In experiments on CsLaZnTe3 (Cmcm), the density is 5.248 g/cm³ (orthorhombic, 153 K, calculated from X-ray cell). r2SCAN gives CsLaZnTe3 (space group Cmcm) a ρ of 5.01 g cm⁻³, an energy relative to competing phases of -5 meV/atom and an atomization energy per atom of 3.52 eV atom⁻¹.

r2SCAN+rVV10 gives Tl2PtI5Cl (space group #7) a ρ of 6.84 g cm⁻³, an energy relative to competing phases of 9 meV/atom and an atomization energy per atom of 2.70 eV atom⁻¹.

r2SCAN predicts that SrPt (space group Pnma) has a formation energy from the elements of -0.86 eV atom⁻¹.

r2SCANh gives Li2TaSbO6 (space group #148) a theoretical smallest direct gap of 5.23 eV, a ρ of 6.59 g cm⁻³ and an energy relative to competing phases of 16 meV/atom.

r2SCAN gives NiBe9 (space group R-3m) a volume of 8.1 Å^3/atom.

r2SCAN+U+rVV10 gives MnI2 (manganese diiodide) (space group #122) a magnetic moment per atom of 0.00 Bohr magnetons per atom.

PBE+U gives Na2CuFeO4 (space group #12) (remark: the magnetic order is undecided) a largest site-resolved magnetic moment of 3.91 μB, a saturation magnetization of 0.00 T and an energy of the lowest non-ferromagnetic order relative to the ferromagnetic state of -17 meV per magnetic atom.

In experiments on NaSbF6 (Fm-3m), the volume is 17.13 Å³/atom (diffraction). PBE predicts that NaSbF6 (sodium antimony hexafluoride) (space group #148) has a volume of 18.3 Å^3/atom.

r2SCAN gives Cs2HfF6 (caesium hexafluorohafnate) (space group #225) a ρ of 4.74 g cm⁻³, an energy relative to competing phases of 32 meV/atom and an atomization energy per atom of 5.13 eV atom⁻¹.

r2SCAN linear response predicts that WMoCl6 (space group R3) (transition: Curie) has a Weiss temperature from linear-response exchange parameters of -456 K and a magnon bandwidth from linear-response theory of 90 meV.

Experiment gives NaHF2 (R-3m) a density of 2.14 g/cm³. r2SCAN+rVV10 gives NaHF2 (sodium hydrogen fluoride) (space group #166) a ρ of 2.26 g cm⁻³, an energy relative to competing phases of -28 meV/atom and an atomization energy per atom of 3.72 eV atom⁻¹.

r2SCAN gives K2Ti4O9 (potassium tetratitanate) (space group #12) a volume of 13.3 Å^3/atom.

r2SCAN gives O3-lithium cobaltate a r2SCAN electronic dielectric constant of 6.00.

r2SCAN+rVV10 gives LaGeBr (space group #164) a magnetic moment per atom of 0.00 Bohr magnetons per atom.

r2SCAN+rVV10 gives TlScZrS6 (space group #12) a theoretical smallest direct gap of 1.25 eV.

r2SCAN gives Li2CdGe (space group #166) a formation energy from the elements of -0.29 eV atom⁻¹.

the free ion's multiplets gives Sm2Mo2C3 (space group C2/m) a μ_eff (free f ion, 300 K) of 1.6 μB.

r2SCAN+U predicts that Cs3NiO2(O2)2 (space group #5) has a ρ of 3.35 g cm⁻³ and an energy relative to competing phases of 47 meV/atom.

r2SCAN gives Ba2TiOF6 (space group #9) a formation energy from the elements of -3.99 eV atom⁻¹.

r2SCAN+U predicts that FeAl3O6 (space group R3) has an average sound velocity v_m of 6.29 km s⁻¹, a longitudinal sound velocity along the fastest direction of 10.40 km s⁻¹, a lowest elastic wave velocity along any direction of 5.11 km s⁻¹, a polycrystalline acoustic impedance of 43.2 MRayl and a minimum lattice thermal conductivity at 300 K (Cahill model) of 1.72 W m-1 K-1.

HSE06 predicts that RhPSe (space group #198) has a theoretical smallest direct gap of 2.11 eV.

r2SCAN predicts that Re3Al (space group Fm-3m) has a magnetic moment per atom of 0.00 Bohr magnetons per atom.

HSE06 predicts that KLiUF8 (space group I-4) has a volume of 15.7 Å^3/atom.

r2SCAN+rVV10 predicts that RbKAu2Te2 (space group #164) has a ρ of 6.76 g cm⁻³, an energy relative to competing phases of 2 meV/atom, an atomization energy per atom of 3.11 eV atom⁻¹ and a DOS(E_F) of 0.02 per eV per atom.